According to r2SCAN+D3(BJ), a (100) slab of Ga3AlBAs5 (Imm2) (d_slab = 7.7 Å) has an E_surf of 0.87 J m-2. At the N12 level, a (100) film of YIr2P2 (about 8 Å thick (on the ordered crystal's own axes), with Co for the outermost Ir) shows an E_vac − EF of 3.85 eV. At the HSEsol level, a (110) slab of Sn5Te6 (C2/m) (d_slab = 12.4 Å) shows an E_vac − EF of 4.82 eV. At the HSE12 level, a (11-20) slab of Zr2O (P-3m1) (d_slab = 4.9 Å) shows a mean density of states in a window of roughly ±0.2 eV centred on EF of 0.580 states/eV per atom. According to r²SCAN, vacancy-ordered double perovskite Cs2TeCl6 (Fm-3m) has a calculated energy band gap of 2.89 eV. Experiment gives it an optical gap of 3.15 eV (powder, 300 K, UV-vis absorption). At the vdW-DF3-opt1 level, Hf at the Ta position (12-fold site) in Ta3B2 (P4/mbm) (1/24 substitution) (remark: doubtful: it includes the strain energy of another functional's geometry) shows a substitutional energy of 0.67 eV. At the r²SCAN level, Zn at the Ga position in CaRh2GaSi (P4/nmm) (1/6 substitution) shows an a of 4.130 Å, a cell parameter along the c axis of 10.02 Å, an average bond length at the dopant site (4 nearest neighbors) of 2.543 Å and a lattice volume change on a per-atom basis of -0.146 %. According to LDA, Ti6Ga2N (P4/mmm) has a mean density of states in a window of roughly ±0.4 eV centred on EF of 1.094 states/eV per atom.